formula, space group, system, functional, remark, result, experimental value
Mg₁₄ZnSb, P6̄m2, -, DFT (r2SCAN), -, density of states within about 0.4 eV of the Fermi energy 0.363 states/eV per atom, -
Cd₃SeTe₂, P6₃mc, -, SevenNet-l3i5 (machine-learned potential), -, mean atomic volume 34.3 Å3/atom, -
Ta₂NbN₃, P6̄, -, PET-OMat-S (machine-learned potential), -, mean atomic volume 11.6 Å3/atom, -
In₂BP₃, P3m1, -, DFT (r2SCAN), -, D_calc 4.400 g/cc; mean nearest-neighbour (NN) spacing 2.268 Å; cell length a 3.871 Å; c-axis lattice parameter 9.695 Å; mean bond length between the In site and its 4 nearest neighbours 2.484 Å, -
Ag₂Mg₂CS, P4mm, on the lattice of Na2Mg2CS, HSE06@PBE, -, calculated lowest direct bandgap 1.172 eV, -
In₂GaP₂As, I4̄m2, -, DFT (PBEsol), -, C33 99.40 GPa; C44 43.96 GPa; Poisson's ratio νH in the Hill approximation 0.283; Vickers hardness HV from an empirical formula 5.170 GPa; polycrystalline P-wave velocity 4.779 km/s; transverse sound velocity vt of the polycrystalline aggregate 2.631 km/s, -
RePtSb, F4̄3m, on the lattice of MnPtSb, AM05, -, wavenumber of the lowest-lying optical phonon at the Brillouin zone centre (negative if imaginary) 107.0 cm⁻¹, -
In2Ga3P2As3, Imm2, -, DFT (PBEsol), doubtful: the gap is so narrow that the bands may be inverted, directionally averaged hole effective mass (harmonic mean) 0.062 m_0, -
InGa₅As₅Sb, P3m1, -, GFN1-xTB (tight binding), -, C44 19.64 GPa; Poisson's ratio νH in the Hill approximation 0.314; Vickers hardness HV from an empirical formula 3.741 GPa; polycrystalline P-wave velocity 4.151 km/s; transverse sound velocity vt of the polycrystalline aggregate 2.160 km/s; Debye temperature derived from elastic moduli 246.1 K, -
HfCrN₂, P3m1, on the lattice of HfWN2, DFT (r2SCAN), -, density of states within about 0.2 eV of the Fermi energy 0.591 states/eV per atom; average Fermi velocity 2.902 10⁵ m/s; degree of spin polarisation around EF -19.83 %; largest on-site spin moment 3.047 μ_B, -
LiPbAlBi2, Pmmm, +2.4% biaxial strain in the (001) plane, DFT (LDA), -, calculated band gap 0.00 eV, -
CoFe, Cmmm, "+1% uniaxial strain along [001], other dimensions held", DFT (PBE), -, magnetization M 2.14 μ_B/atom, "unstrained CoFe (ordered CsCl type, Pm-3m): saturation moment per atom = 2.5 μB (298 K, atomically ordered, approximate value)"
IrCo₃GeSi₃, R3, -, DFT (PBE), -, bulk modulus B 209 GPa, -
WC-type niobium nitride, P6̄m2, "+2.25% biaxial strain in the (0001) plane, other dimensions held", DFT (PBEsol), -, mean nearest-neighbour (NN) spacing 2.244 Å; minimum distance from Nb to its nearest neighbors 2.244 Å; longest center-to-vertex distance in the Nb coordination polyhedron 2.244 Å, -
hexagonal zirconium monophosphide, P6₃/mmc, -, DFT (PBE), -, density of states within about 0.2 eV of the Fermi energy 0.280 states/eV per atom, -
Cs3CuF5, P4/mbm, -, DFT (PBE), -, calculated band gap 1.39 eV, -
In3AlSbAs3, P3m1, -, DFT (PBEsol), -, calculated band gap 0.00 eV, -
alpha-cristobalite silica, -, +3% biaxial strain in the (110) plane, DFT (PBEsol), -, calculated lowest direct bandgap 6.155 eV, "unstrained SiO2 (P42/mnm): optical gap = 8.75 eV (single crystal, 290 K, optical absorption threshold)"
GaAl₂P₃, Imm2, on the lattice of GaAl2As3, DFT (PBEsol), -, shear modulus (VRH average) 44.14 GPa; VRH Young's modulus 102.4 GPa, -
Ba₃HfSnO₇, I4mm, -, MACE-MPA-0 (machine-learned potential), -, bulk modulus B 118 GPa, -
PtPdNi₂, Cm, spins alternating (100) planes, DFT (PBEsol), -, magnetization M 0.03 μ_B/atom, -
P-gold(I) bromide, -, -1.2% biaxial strain in the (001) plane, r2SCAN+D3(BJ), -, mean atomic volume 27.2 Å3/atom, unstrained AuBr (P42/ncm): volume = 28.02 Å³/atom (diffraction)
Pb2ZrTiO6, Amm2, at 15 GPa, DFT (PBEsol), -, cell length a 3.912 Å; lattice parameter b 7.825 Å; c-axis lattice parameter 7.997 Å; D_calc 8.811 g/cc; mean nearest-neighbour (NN) spacing 2.028 Å; minimum distance from Zr to its nearest neighbors 1.957 Å, -
La4Mn3FeSi4, Pmm2, -, DFT (PBEsol), -, mean atomic volume 19.6 Å3/atom, -